Computed values

| formula | space group | system | functional | remark | result | measured |
|---|---|---|---|---|---|---|
| Hf3Ti2Se6Te4 | P3m1 | - | vdW-DF | - | density of states within about 0.4 eV of the Fermi level 0.267 states/eV per atom | - |
| MgO | Fm-3m | pressure: 5 GPa | r²SCAN | - | mean electronic relative permittivity 2.975; long-wavelength refractive index (mean over directions) 1.725; birefringence (extraordinary less ordinary index) 0.000 | MgO (Fm-3m) at ambient pressure: refractive index 1.74 (mean index); MgO (rocksalt, Fm-3m) at ambient pressure: electronic permittivity 2.94 |
| LaPd2Ge2 | I4/mmm | with the lattice vectors of LaNi2Ge2 | GGA-PBEsol | - | mean distance to the nearest neighbour 2.545 Å; mean distance from the Pd site to its 4 nearest neighbours 2.436 Å | - |
| Ni3Si | Pm-3m | - | GGA-PBE | - | volume 11 Å³/atom | - |
| CdZnTe2 | P3m1 | +1.5% biaxial strain in the (0001) plane | PBEsol+D3 | - | volume 30 Å³/atom | - |
| Sb6Se2Te7 | C2/m | - | rSCAN | - | mean electron effective mass 0.13 m_e | - |
| PbCdTe2 | I4/mcm | pressure: 1.5 GPa | r²SCAN | - | lattice constant a 7.995 Å; lattice constant c 7.394 Å; density 8.078 g/cm³; mean distance to the nearest neighbour 3.008 Å; shortest distance from Pb to its first shell of neighbours 3.437 Å; longest distance from Pb to its first shell of neighbours 3.998 Å | - |
| Al2B2N3As | R3m | - | PBE+D3(BJ) | - | lattice constant a 2.753 Å; lattice constant c 37.14 Å; density 3.934 g/cm³; mean distance to the nearest neighbour 1.744 Å; shortest distance from As to its first shell of neighbours 2.177 Å; longest distance from As to its first shell of neighbours 2.177 Å | - |
| FeAl2F9 | P-3m1 | - | GGA-PBE | - | volume 13 Å³/atom | - |
| spinel Co2SiO4 | - | - | AM05+U | - | spin polarisation near the Fermi level -99.80 %; largest spin moment on one atom 2.698 μB | Co2SiO4 (olivine, Pnma): ordered moment 3.3 μB (for Co, neutron diffraction) |
| Cu3Au-type PdCu3 | - | biaxial ε_∥ = -1%, (111) plane | MEAM (force field) | - | energy relative to the unstrained cell 2.295 meV/atom; mean in-plane stress, positive in tension -3.153 GPa | - |
| In8N7As | Cm | - | r²SCAN | doubtful: the k-mesh, or the interpolation on it, may be too coarse | volume 17 Å³/atom | - |
| IrAgGa6 | P-6m2 | at 2 GPa | GGA-PBEsol | - | lattice constant a 4.399 Å; lattice constant c 8.034 Å; density 8.860 g/cm³; mean distance to the nearest neighbour 2.577 Å; shortest distance from Ir to its first shell of neighbours 2.540 Å; longest distance from Ir to its first shell of neighbours 2.868 Å | - |
| Ge3Si | P3m1 | +1.5% (0001) biaxial strain, out-of-plane dimension fixed | LDA | without LO-TO splitting | highest zone-center phonon frequency 396 cm-1 | - |
| Hf2Ti3SiCN3 | Imm2 | at 1.5 GPa | GGA-PBEsol | - | lattice constant a 3.128 Å; lattice constant b 4.413 Å; lattice constant c 18.03 Å; density 7.775 g/cm³; mean distance to the nearest neighbour 2.137 Å; shortest distance from C to its first shell of neighbours 2.093 Å | - |
| Sn2Ge5Si | I-42m | +1% biaxial strain in the (001) plane | GGA-PBEsol | - | calculated band gap 0.0 eV | - |
| cubic GaAs | - | +3% uniaxial deformation along [110] | bond-order (force field) | - | volume 23 Å³/atom | unstrained GaAs (F-43m): volume 22.59 Å³/atom (diffraction) |
| delta-WN | P-6m2 | +2.4% biaxial strain in the (0001) plane | r²SCAN | - | density of states within about 0.2 eV of the Fermi level 0.495 states/eV per atom; mean Fermi velocity 7.114 10⁵ m/s; energy relative to the unstrained cell 22.31 meV/atom; mean in-plane stress, positive in tension 14.88 GPa | - |
| ScBAs2 | Cm | biaxial ε_∥ = +3%, (001) plane | r²SCAN | - | density of states within about 0.4 eV of the Fermi level 0.209 states/eV per atom | - |
| Li2AgSn | F-43m | pressure: 20 GPa | LDA | - | density of states within about 0.2 eV of the Fermi level 0.212 states/eV per atom; mean Fermi velocity 11.46 10⁵ m/s | - |
| SnOS | P2_13 | - | MACE-MPA-0 (machine-learned potential) | - | bulk modulus 88 GPa | - |
| MgCdGe | I-4m2 | - | SevenNet-0 (machine-learned potential) | doubtful: it relaxed to a cell whose proportions differ from the given one's by over 8% | volume 24 Å³/atom | - |
| BaSrHfZrO6 | F-43m | - | r²SCAN | - | volume 14 Å³/atom | - |
| ω-Ti | - | biaxial ε_∥ = +0.8%, (11-20) plane | GFN1-xTB (tight binding) | - | lowest optical phonon at the zone centre (negative if imaginary) -28.70 cm⁻¹ | - |
| PdNiAg2 | Pmmm | - | RPBE | - | net magnetic moment 0.1 μB/atom | - |
| InAlNSb | P3m1 | -1% uniaxial strain along [0001] | GGA-PBE | - | lattice constant a 3.951 Å; lattice constant c 6.543 Å; density 5.210 g/cm³; mean distance to the nearest neighbour 2.173 Å; shortest distance from N to its first shell of neighbours 1.868 Å; longest distance from N to its first shell of neighbours 1.868 Å | - |
| WSSe | - | 2D sheet, +0.75% in-plane biaxial strain | GFN1-xTB (tight binding) | - | lowest optical phonon at the zone centre (negative if imaginary) 211.0 cm⁻¹ | - |
| SnGeTi4O12 | C2 | - | vdW-DF-cx | doubtful | hole mass (harmonic mean over directions) 3.402 m_e | - |
| Cu4SiCO6 | C2 | - | GGA-PBE | - | volume 15 Å³/atom | - |
| ZrPtS2Se2 | - | 2D sheet, uniaxial strain of +0.75% in the sheet plane, transverse to the shortest primitive vector | GGA-PBE | doubtful | ionization energy 5.4 eV | - |
| Sn2GeSi5 | R3m | -1% biaxial strain in the (100) plane | GGA-PBEsol | - | volume 23 Å³/atom | - |
| LiCaP | P-62m | - | PET-OMat-S (machine-learned potential) | - | volume 19 Å³/atom | - |